DFT results

At the HSE06 level, NaLi2Sb (space group Fm-3m) (remark: without LO-TO splitting) shows a highest optical phonon frequency at Γ of 301 cm-1.

At the r2SCAN level, RbAuS (space group Cmcm) (remark: without LO-TO splitting) shows a highest optical phonon frequency at Γ of 325 cm-1.

At the r²SCAN+rVV10 level, K3Au3Sb2 (space group R-3m) (remark: without LO-TO splitting) shows a highest optical phonon frequency at Γ of 191 cm-1.

According to r²SCAN+rVV10, LiSrP (space group P63/mmc) (remark: without LO-TO splitting) has a highest optical phonon frequency at Γ of 414 cm-1.

According to r2SCAN, Ca2SbO3(OH)3 (space group Pmn21) (remark: without LO-TO splitting) has a highest optical phonon frequency at Γ of 2771 cm-1.

According to r²SCAN+rVV10, KCaBi (space group P4/nmm) (remark: without LO-TO splitting) has a highest optical phonon frequency at Γ of 198 cm-1.

According to r2SCAN, ZrF3 (space group P4/n) (remark: without LO-TO splitting) has a highest optical phonon frequency at Γ of 594 cm-1.

At the r2SCAN level, KLu2F7 (space group Cmmm) (remark: without LO-TO splitting) shows a highest optical phonon frequency at Γ of 536 cm-1.

According to r²SCAN+rVV10, KBi(IO3)4 (space group Cc) (remark: without LO-TO splitting) has a highest optical phonon frequency at Γ of 812 cm-1.

At the r2SCAN level, CaNH (space group Pnma) (remark: without LO-TO splitting) shows a highest optical phonon frequency at Γ of 3358 cm-1.

According to r2SCAN, MoO2F2 (space group R3) (remark: without LO-TO splitting) has a highest optical phonon frequency at Γ of 944 cm-1.

At the HSE06 level, L-Mg2NF (remark: without LO-TO splitting) shows a highest optical phonon frequency at Γ of 585 cm-1.

According to PBEsol, ZrTiO4 (space group Pnc2) (remark: without LO-TO splitting) has a highest optical phonon frequency at Γ of 782 cm-1. When ZrTiO4 (alloy, Pbcn) is measured, the highest zone-centre phonon is 799 cm⁻¹ (Raman spectroscopy).

At the r²SCAN+rVV10 level, simmonsite Na2LiAlF6 (remark: without LO-TO splitting) shows a highest optical phonon frequency at Γ of 647 cm-1.

According to r2SCAN, Mg2TiO4 (space group Cmmm) (remark: without LO-TO splitting) has a highest optical phonon frequency at Γ of 658 cm-1. Experiment gives Mg2TiO4 (alloy, Fd-3m) a highest zone-centre phonon of 728 cm⁻¹ (Raman spectroscopy).

According to r2SCAN, Sr3Ga2N4 (space group C2/c) (remark: without LO-TO splitting) has a highest optical phonon frequency at Γ of 631 cm-1.